Calculated properties

monoclinic NbTaC2 (space group P2/m, no. 10)
functional: DFT (PBEsol)
volume: 11.0 Å³ per atom

alpha-lithium iron phosphate, (001) in-plane biaxial strain of -0.5%
functional: PET-OMat-S (machine-learned potential)
volume: 10.7 Å³ per atom
measured: unstrained LiFePO4 (Pnma): volume = 10.40 Å³/atom (293 K, diffraction)

orthorhombic SnTiBa2O6 (space group Pmm2, no. 25), (100) in-plane biaxial strain of -2.4%
functional: rigid-ion Morse (force field)
remark: doubtful
volume: 13.1 Å³ per atom

NaCl-type yttrium phosphide
functional: MACE-MPA-0 (machine-learned potential)
volume: 22.8 Å³ per atom
measured: volume = 22.69 Å³/atom (diffraction)

hexagonal MoZrN2 (space group P-6, no. 174)
functional: SevenNet-l3i5 (machine-learned potential)
volume: 11.9 Å³ per atom

rhombohedral ZnGePAs (space group R3m, no. 160), (0001) in-plane biaxial strain of +1%
functional: PET-OMAD-S (machine-learned potential)
volume: 21.5 Å³ per atom

orthorhombic TiZrSrBaO6 (space group Pmm2, no. 25)
functional: DFT (PBE)
volume: 14.0 Å³ per atom

rhombohedral WLa2S6 (space group R-3, no. 148), at 1.5 GPa
functional: DFT (PBE)
volume: 21.8 Å³ per atom

K2Fe4GeO9 (space group C2)
functional: PBE+U
volume: 16.3 Å³ per atom

orthorhombic TiGeSi (space group F222, no. 22), (001) in-plane biaxial strain of +0.5%
functional: DFT (PBE)
volume: 15.3 Å³ per atom

LaScPb (space group I4/mmm)
functional: DFT (r2SCAN)
volume: 30.4 Å³ per atom

Rb2Au2I5Cl (space group Cm), -1% biaxial strain in the (100) plane
functional: DFT (PBEsol)
volume: 36.8 Å³ per atom

hexagonal AlTa (space group P-6m2, no. 187)
functional: EAM (force field)
remark: doubtful: it relaxed to a cell whose proportions differ from the given one's by over 8%
volume: 17.6 Å³ per atom

monoclinic lithium niobate (space group P21/c, no. 14), -3% uniaxial strain parallel to [010]
functional: DFT (PBEsol)
volume: 11.9 Å³ per atom
measured: unstrained LiNbO3 (R3c): volume = 10.63 Å³/atom (293 K, diffraction)

Pb2SbNbO6 (space group Amm2)
functional: PW91
remark: doubtful: it relaxed to a cell whose proportions differ from the given one's by over 8%
volume: 17.6 Å³ per atom

Mg2ZnO3 (space group P-3m1), -2.4% biaxial strain in the (0001) plane
functional: DFT (LDA)
volume: 9.0 Å³ per atom

orthorhombic nickel monoboride (space group Pnma, no. 62)
functional: CHGNet 0.3.0 (machine-learned potential)
volume: 8.0 Å³ per atom
measured: NiB (Cmcm): volume = 8.02 Å³/atom (diffraction)

trigonal W3Ta2C2N3 (space group P3m1, no. 156), (0001) in-plane biaxial strain of +1%
functional: DFT (PBEsol)
volume: 10.6 Å³ per atom

monoclinic MoW3S2Te6 (space group Pm, no. 6), (001) in-plane biaxial strain of -1%
functional: PBE+D3(BJ)
volume: 22.9 Å³ per atom

W2C (space group Pbcn), +1.6% uniaxial strain along [001]
functional: PET-OMat-S (machine-learned potential)
volume: 12.7 Å³ per atom

cubic CdLi3 (space group Fm-3m, no. 225)
functional: MACE-MPA-0 (machine-learned potential)
volume: 18.7 Å³ per atom

Ta3CN2 (space group Imm2)
functional: DFT (PBEsol)
volume: 11.5 Å³ per atom

orthorhombic tin monoxide (space group Cmc21, no. 36), at 3 GPa
functional: MACE-MPA-0+D3(BJ) (machine-learned potential)
remark: doubtful: it relaxed to a cell whose proportions differ from the given one's by over 8%
volume: 16.6 Å³ per atom
measured: SnO (Cmc21) at ambient pressure: volume = 19.88 Å³/atom (diffraction)

hexagonal Hf3Sn3P5N3 (space group P-6, no. 174)
functional: DFT (PBEsol)
volume: 22.8 Å³ per atom